As measured, undoped SrHfO3 (cubic perovskite, Pm-3m) has a band gap of 6.1 eV.
Task: estimate the r2SCAN+rVV10 result for In substituting for Hf in tetragonal SrHfO3 [I4/mcm] (1 in 6).
Answer: calculated largest eigenvalue gap in the neighborhood of the Fermi level 4.990 eV and calculated energy gap between occupied and unoccupied states 0.000 eV

Q: What does HSE06 give for a phosphorus dopant on a nitrogen site (P_N) in orthorhombic LaBaNO [Pmc2_1] (12.5% P substitution)?
A: The calculated largest eigenvalue gap in the neighborhood of the Fermi level is 2.120 eV and the calculated energy gap between occupied and unoccupied states is 2.120 eV.

In experiments on undoped CuGaO2 (R-3m), the band gap is 2.55 eV (powder, optical absorption).
Task: estimate the evGW@r2SCAN result for Ru substituting for Ga in delafossite CuGaO2 [R-3m] (14.3% Ru).
Answer: calculated largest eigenvalue gap in the neighborhood of the Fermi level 2.121 eV and calculated energy gap between occupied and unoccupied states 2.121 eV

Task: estimate the HSE06 result for a neutral sulfur-on-selenium antisite (S_Se) (next to 1 Hg and 3 Zn) in trigonal Zn2HgSSe2 [P3m1] (24-site supercell).
Answer: calculated largest eigenvalue gap in the neighborhood of the Fermi level 0.977 eV and calculated energy gap between occupied and unoccupied states 0.977 eV

As measured, Lu2SiO5 (C2/c) has an optical gap of 6.6 eV (8 K).
Task: estimate the LDA (VWN) result for Lu2SiO5 [P21/c].
Answer: calculated largest eigenvalue gap in the neighborhood of the Fermi level 4.369 eV and calculated energy gap between occupied and unoccupied states 4.369 eV

In experiments on undoped YNbO4 (C2/c), the optical gap is 4.3 eV (luminescence excitation spectrum).
Task: estimate the DD-RSH-CAM result for Ag substituting for Y in fergusonite YNbO4 [C2/c] (1 in 8).
Answer: calculated largest eigenvalue gap in the neighborhood of the Fermi level 3.663 eV and calculated energy gap between occupied and unoccupied states 2.541 eV

Task: estimate the HSE06 result for a neutral mercury-on-cadmium antisite (Hg_Cd) in monoclinic Hg4CdAs2I4 [P2_1] (44-site supercell).
Answer: calculated largest eigenvalue gap in the neighborhood of the Fermi level 1.506 eV and calculated energy gap between occupied and unoccupied states 1.506 eV

Q: What does HSE06 give for an arsenic dopant on a phosphorus site (As_P) (site 1 of 2) in orthorhombic Al2In2NP3 [Pmm2] (1/12 substitution)?
A: The calculated largest eigenvalue gap in the neighborhood of the Fermi level is 0.781 eV and the calculated energy gap between occupied and unoccupied states is 0.781 eV.

As measured, undoped SiO2 (phase not stated) has a band gap of 9.0 eV (indirect).
Task: estimate the PBEsol result for a gallium dopant on a silicon site (Ga_Si) in rhombohedral SiO2 [R-3] (8.33% Ga substitution) (remark: doubtful: the cell isn't fully relaxed).
Answer: calculated largest eigenvalue gap in the neighborhood of the Fermi level 5.393 eV and calculated energy gap between occupied and unoccupied states 0.000 eV

Task: estimate the MGGAC result for a tellurium dopant on a selenium site (Te_Se) in tetragonal Cd4AsSe2I [I-42m] (1/8 substitution).
Answer: calculated largest eigenvalue gap in the neighborhood of the Fermi level 1.494 eV and calculated energy gap between occupied and unoccupied states 1.494 eV

Task: estimate the LDA result for a carbon dopant on a nitrogen site (C_N) (site 1 of 3) in monoclinic N5S5Cl [C2/c] (1/20 substitution).
Answer: calculated largest eigenvalue gap in the neighborhood of the Fermi level 1.114 eV and calculated energy gap between occupied and unoccupied states 0.068 eV

Task: estimate the r2SCANh result for a neutral phosphorus vacancy (V_P) in monoclinic KH3Cu2P2O8F2 [C2/m] (36-site supercell).
Answer: calculated largest eigenvalue gap in the neighborhood of the Fermi level 2.183 eV, calculated energy gap between occupied and unoccupied states 1.281 eV, total spin moment m_s of the cell 7 μ_B and maximum spin magnetic moment on a single atom 1.007 μ_B

Task: estimate the MS0 result for a neutral zinc-on-magnesium antisite (Zn_Mg) (site 1 of 2) in monoclinic Zn4Mg3O7 [C2/m] (28-site supercell).
Answer: calculated largest eigenvalue gap in the neighborhood of the Fermi level 2.256 eV and calculated energy gap between occupied and unoccupied states 2.256 eV

Task: estimate the r2SCAN+rVV10 result for a neutral Cs vacancy in CsRbSb2S4 [C2] (32-atom cell).
Answer: calculated largest eigenvalue gap in the neighborhood of the Fermi level 1.962 eV and calculated energy gap between occupied and unoccupied states 0.000 eV

Task: estimate the DD-PBE0 result for trigonal Sn3HfS4Se4 [P3m1].
Answer: calculated largest eigenvalue gap in the neighborhood of the Fermi level 1.256 eV and calculated energy gap between occupied and unoccupied states 1.256 eV

In experiments on TlCl (Pm-3m), the band gap is 3.22 eV (indirect).
Task: estimate the RS-DDH result for TlCl [Fm-3m].
Answer: calculated largest eigenvalue gap in the neighborhood of the Fermi level 3.701 eV and calculated energy gap between occupied and unoccupied states 3.701 eV

Q: What does PBEsol give for Ga3VO7 [R3m]?
A: The calculated largest eigenvalue gap in the neighborhood of the Fermi level is 3.306 eV and the calculated energy gap between occupied and unoccupied states is 3.306 eV.

Q: What does HSE06 give for a chlorine dopant on an iodine site (Cl_I) in orthorhombic CsH2I [Pmmn] (1/8 substitution)?
A: The calculated largest eigenvalue gap in the neighborhood of the Fermi level is 5.451 eV and the calculated energy gap between occupied and unoccupied states is 5.451 eV.

Q: What does HSE12s give for a gallium dopant on an indium site (Ga_In) in a sheet of InS (1/18 substitution)?
A: The calculated largest eigenvalue gap in the neighborhood of the Fermi level is 2.581 eV and the calculated energy gap between occupied and unoccupied states is 2.581 eV.

Q: What does vdW-DF2 give for a neutral tantalum-on-sodium antisite (Ta_Na) in rhombohedral TaSr3NaO6 [R-3c] (44-site supercell)?
A: The calculated largest eigenvalue gap in the neighborhood of the Fermi level is 2.531 eV and the calculated energy gap between occupied and unoccupied states is 0.425 eV.

Q: What does AM05 give for a sulfur dopant on an arsenic site (S_As) (site 2 of 5) in triclinic Al3Ga3PAs5 [P1] (1/10 substitution)?
A: The calculated largest eigenvalue gap in the neighborhood of the Fermi level is 0.919 eV and the calculated energy gap between occupied and unoccupied states is 0.000 eV.

Q: What does DD-RSH-CAM give for a chlorine dopant on a bromine site (Cl_Br) (2-fold site) in rhombohedral KBr3 [R-3m] (1/24 substitution)?
A: The calculated largest eigenvalue gap in the neighborhood of the Fermi level is 4.914 eV and the calculated energy gap between occupied and unoccupied states is 4.914 eV.

In the lab, undoped ZnS (6H, P63mc) shows a band gap of 3.84 eV.
Q: What does CAM-B3LYP give for Sb substituting for Zn (site 2 of 3) in 6H-ZnS [P63mc] (1 in 18)?
A: The calculated largest eigenvalue gap in the neighborhood of the Fermi level is 4.110 eV, the calculated energy gap between occupied and unoccupied states is 4.110 eV, the total spin moment m_s of the cell is 1 μ_B and the maximum spin magnetic moment on a single atom is 0.390 μ_B.

Q: What does r²SCAN give for a neutral nitrogen vacancy (V_N) (site 1 of 3) in orthorhombic TaLuN2O [Pmc2_1] (40-site supercell)?
A: The calculated largest eigenvalue gap in the neighborhood of the Fermi level is 1.404 eV and the calculated energy gap between occupied and unoccupied states is 0.000 eV.

Task: estimate the r2SCAN+SOC result for a neutral arsenic vacancy (V_As) (site 2 of 2) in orthorhombic Al2Ga2As3Sb [Cmm2] (32-site supercell).
Answer: calculated largest eigenvalue gap in the neighborhood of the Fermi level 0.480 eV and calculated energy gap between occupied and unoccupied states 0.000 eV

Task: estimate the r2SCAN+SOC result for Si substituting for P in In2Al3PAs4 [P1] (1 in 4).
Answer: calculated largest eigenvalue gap in the neighborhood of the Fermi level 1.496 eV and calculated energy gap between occupied and unoccupied states 0.000 eV

Q: What does r²SCAN give for S substituting for Cl in Cs2LiRhCl6 [P-3m1] (1 in 18) (remark: doubtful)?
A: The calculated largest eigenvalue gap in the neighborhood of the Fermi level is 0.812 eV.

Task: estimate the vdW-DF-C09 result for S substituting for O (site 2 of 7) in Pb4Zr3TiO12 [Cm] (8.33% S).
Answer: calculated largest eigenvalue gap in the neighborhood of the Fermi level 2.254 eV and calculated energy gap between occupied and unoccupied states 2.254 eV

Task: estimate the HSE06 result for an arsenic dopant on a silicon site (As_Si) in cubic CoIrTiSi [F-43m] (1/8 substitution) (remark: not the ground state).
Answer: calculated largest eigenvalue gap in the neighborhood of the Fermi level 0.738 eV, calculated energy gap between occupied and unoccupied states 0.000 eV, total spin moment m_s of the cell 17 μ_B and maximum spin magnetic moment on a single atom 1.796 μ_B

In the lab, undoped InN (P63mc) shows a band gap of 0.7 eV (approximate).
Task: estimate the TPSSh result for a manganese dopant on an indium site (Mn_In) in wurtzite InN [P6_3mc] (1/18 substitution) (remark: doubtful: the moment doesn't fit the electron count, so bands are partly filled on this k-mesh).
Answer: calculated largest eigenvalue gap in the neighborhood of the Fermi level 0.339 eV, calculated energy gap between occupied and unoccupied states 0.000 eV, total spin moment m_s of the cell 3.75 μ_B and maximum spin magnetic moment on a single atom 3.621 μ_B

Q: What does GW (G0W0@r2SCAN) give for monoclinic AuSrO2 [C2/m]?
A: The calculated largest eigenvalue gap in the neighborhood of the Fermi level is 2.964 eV and the calculated energy gap between occupied and unoccupied states is 2.964 eV.

Q: What does HSE06 give for Zn2SnSiO6 [C2]?
A: The calculated largest eigenvalue gap in the neighborhood of the Fermi level is 3.837 eV and the calculated energy gap between occupied and unoccupied states is 3.837 eV.